First-principles data

Q: What does r2SCAN give for a (0001) slab of β-moly disilicide [P6₂22] (8.8 Å thick film) (remark: doubtful: it includes the strain energy of another functional's geometry)?
A: The E_surf is 2.1 J/m².

Q: What does LDA give for a sheet of TiSeTe [P3m1] (1 layer) (remark: doubtful)?
A: The E_vac − E_F is 5.1 eV.

Task: estimate the r2SCAN result for a (1 0 0) slab of orthorhombic MoSi₆W₂ [Fmmm] (6.8 Å thick film).
Answer: E_surf 2.4 J/m²

Task: estimate the PBEsol result for orthorhombic HfN₃NbTi [Imm2].
Answer: E_form -1.7 eV per atom

Q: What does PBE give for Zn substituting for Ga (next to 3 As and 1 P) in Ga3PAs2 [P3m1] (1 in 12)?
A: The energy of substitution is 0.7 eV.

Q: What does PBEsol give for a C atom occupying an O lattice site (6-fold site) in tetragonal Ba₂Cu₃O₆Y (with 16.7% carbon)?
A: The density of electronic states g(E) within roughly 0.4 eV on either side of the Fermi level is 0.418 states/eV per atom.

Task: estimate the PBE+D3(BJ) result for a neutral vacant Se site (site 2 of 2) in ε-indium(II) selenide [P6̄m2] (in the selenium-rich limit, using a cell of 32 atoms).
Answer: E_f 2.3 eV

Task: estimate the PBEsol result for the (110) surface of TaNbP2 [Pmm2] (3.5 Å film).
Answer: average distance from each atom to its closest neighbor 2.447 Å, slab thickness between the outermost nuclei 2.811 Å and smallest interatomic separation 2.425 Å

Task: estimate the PBE result for a (0 1 0) slab of mattagamite (cobalt ditelluride) (6.3 Å thick film).
Answer: E_surf 0.4 J/m²

Task: estimate the PBE result for a (1 1 0) slab of tetragonal ordered Sc₀.₈Al₀.₂N [I4/mmm] (8.9 Å thick film).
Answer: E_vac − E_CBM 3.1 eV

Q: What does PBEsol give for a neutral Ru vacancy in CsCl-type RuSi [Pm-3m] (32-atom cell)?
A: The avg. 1NN radial relaxation around the defect (+ outward, − inward) is -0.113 Å and the maximum displacement of a host atom from its unrelaxed position is 0.113 Å.

Q: What does PET-MAD-S 1.6 (machine-learned potential) give for the (11-20) surface of SrCaF4 [R-3m] (5.9 Å film)?
A: The E_surf is 0.7 J/m².

Q: What does PBEsol+D3(BJ) give for a N atom occupying an O lattice site (next to 3 In and 1 Zn) in tetragonal ordered Cd₀.₅Zn₀.₅In₂O₄ [I4̄m2] (1 in every 16 substituted)?
A: The net magnetic moment of the simulation cell (spin only) is 1 Bohr magnetons and the max. atomic spin moment m_s is 0.413 Bohr magnetons.

Task: estimate the r2SCAN result for orthorhombic ruthenium diboride.
Answer: cell length a 2.870 Å, unit-cell edge length b 4.645 Å and lattice constant c 4.040 Å
In the lab, it shows a = 4.645, b = 2.865, c = 4.046 Å (orthorhombic layered, puckered boron honeycomb, powder x-ray diffraction, on the paper's own axes).

Task: estimate the PBEsol result for Ge substituting for Si in BaAl2Si2O8 [P-3] (1 in 6).
Answer: cell length a 5.319 Å, lattice constant c 7.878 Å, avg. dopant–NN distance (4 neighbors) 1.745 Å and ΔV_atom/V_atom 1.101 %

Q: What does LDA give for a (1 1 0) slab of NaCl-type calcium monotelluride (6.7 Å thick film)?
A: The E_vac − E_CBM is 2.9 eV.
As measured, CaTe (Fm-3m) has an electron affinity of 3.53 eV (temperature dependence of conductivity and thermionic emission).

Task: estimate the PBE result for a (1 0 0) slab of orthorhombic As₂K₂Ni [Cmcm] (6.4 Å thick film).
Answer: E_vac − E_CBM 0.7 eV

Task: estimate the MACE-MPA-0 (machine-learned potential) result for Cd3SeTe2 [P3m1].
Answer: volume per atom 35 A^3/atom

Task: estimate the rev-vdW-DF2 result for neutral antisite Te on the Se sublattice in hexagonal SeTeW [P6̄m2] (in-plane strain: -0.5% biaxial, plane: (0001), cell size: 24 atoms, μ_i = μ_i(pure element)).
Answer: E_f 0.7 eV

Task: estimate the r2SCAN result for a neutral vacant Ga site in hexagonal Cu₃Ga [P6₃/mmc] (in the gallium-rich limit, using a cell of 24 atoms) (remark: doubtful: it includes the strain energy of another functional's geometry).
Answer: E_f 1.9 eV

Task: estimate the LDA result for CrPSe4 [C2/m] (remark: doubtful: it includes the strain energy of another functional's geometry).
Answer: E_form -0.2 eV per atom

Task: estimate the PBE0 result for a Mg atom occupying a Ga lattice site in beta-GaHO₂ (1 in every 8 substituted).
Answer: calculated HOMO-LUMO energy gap ΔE_HL 0.000 eV, net magnetic moment of the simulation cell (spin only) 1 Bohr magnetons and max. atomic spin moment m_s 0.364 Bohr magnetons

Q: What does PBEsol give for the (001) surface of bridgmanite (MgSiO3) [Pnma] (7.1 Å film)?
A: The ionization potential is 6.7 eV.

Task: estimate the vdW-DF-C09 result for a (0 1 0) slab of orthorhombic ordered TiSi₀.₅Ge₀.₅ [Cmmm] (4.3 Å thick film).
Answer: density of electronic states g(E) within roughly 0.2 eV on either side of the Fermi level 0.468 states/eV per atom

Q: What does vdW-DF-cx give for a (100) surface slab of HgIn₂ (~9 Å thick, outermost Hg replaced by Ag) (remark: doubtful)?
A: The density of electronic states g(E) within roughly 0.2 eV on either side of the Fermi level is 0.475 states/eV per atom.

Task: estimate the HSE06 result for the (0001) surface of β-Si3N4 [P63/m] (5.8 Å film).
Answer: calculated smallest valence-to-conduction band gap at the same k-point 3.662 eV
Experimentally, bulk Si3N4 (γ, spinel, Fd-3m) has a band gap of 5.05 eV.

Q: What does MACE-MPA-0 (machine-learned potential) give for a (0001) slab of hexagonal BaSn₃ [P6₃/mmc] (8.1 Å thick film)?
A: The E_surf is 0.4 J/m².

Q: What does r2SCAN give for a (1 1 1) slab of L12 LaPd₃ (4.8 Å thick film)?
A: The density of electronic states g(E) within roughly 0.2 eV on either side of the Fermi level is 0.318 states/eV per atom.

Task: estimate the r2SCAN result for neutral antisite Ir on the Si sublattice (next to 6 Ir and 3 Ti) in trigonal GeIr₃Si₂Ti₃ [P3] (27-atom supercell, elemental reference states) (remark: doubtful: it includes the strain energy of another functional's geometry).
Answer: E_f 1.6 eV

Q: What does LDA give for a (1 1 0) slab of monoclinic C₃Nb₄Ta₂ [C2/m] (11.9 Å thick film)?
A: The E_vac − E_F is 3.9 eV.

Task: estimate the PBEsol result for a (101̄0) slab of NiAs-type AuSn (15.3 Å thick film).
Answer: density of electronic states g(E) within roughly 0.2 eV on either side of the Fermi level 0.438 states/eV per atom

Task: estimate the LDA result for 3R-zinc thioindate.
Answer: volume per atom 22 A^3/atom
When it is measured, the volume is 22.65 Å³/atom (diffraction).